r2SCAN meta-GGA gives Mg2SnSiN4 (space group I-42m) (+1% uniaxial strain along [001], other dimensions held) a median energy of the optical transitions of 7.599 eV, an energy relative to the unstrained cell of 0.831 meV/atom and a uniaxial stress, positive in tension of 2.496 GPa.
HSE06 hybrid DFT predicts that N2Sc4Se3 (space group C2/m) has a formation energy of -2.0 eV per atom.
HSE06 hybrid DFT gives Mg2O8Sb2Sr (space group R-3) ((0001) in-plane biaxial strain of +1.5%) a strain normal to the (0001) plane of -2.069 %.
PET-MAD-S 1.6 (machine-learned potential) predicts that PdSn4 (space group Ccce) (+1% uniaxial strain along [100]) has an energy relative to the unstrained cell of 0.424 meV/atom and a uniaxial stress, positive in tension of 0.565 GPa.
rVV10 predicts that C4H3BrN2 (space group P21/c) has a volume of 12 Å³ per atom. In the lab, it shows a volume of 12.61 Å³/atom (193 K, diffraction).
PET-OMat-S (machine-learned potential) gives GePdSiY (space group Cmcm) a bulk modulus of 99 GPa.
DFT (PBEsol) predicts that NaF2H (space group R-3m) (remark: doubtful) has a hole mass (harmonic mean over directions) of 4.591 m_e.
DFT (PBEsol) gives a two-dimensional structure of BiTeCl (bismuth tellurochloride) a theoretical band gap of 1.8 eV.
r2SCAN meta-GGA predicts that Pb3S2Sn3Te4 (space group Pm) (+1% strain applied along the [100] axis) has a volume of 32 Å³ per atom.
SCAN gives NbO8Sc2Ta (space group P2) a theoretical smallest direct gap of 4.144 eV.
DFT (PBEsol) gives C5Si3TiV (space group P3m1) (constrained to the TiSi3TaC5 lattice) a theoretical band gap of 0.0 eV.
DFT (PBEsol) predicts that Ag6AlCo (space group P4/mmm) (constrained to the CoPt6Al lattice) has a largest spin moment on one atom of 1.400 μB.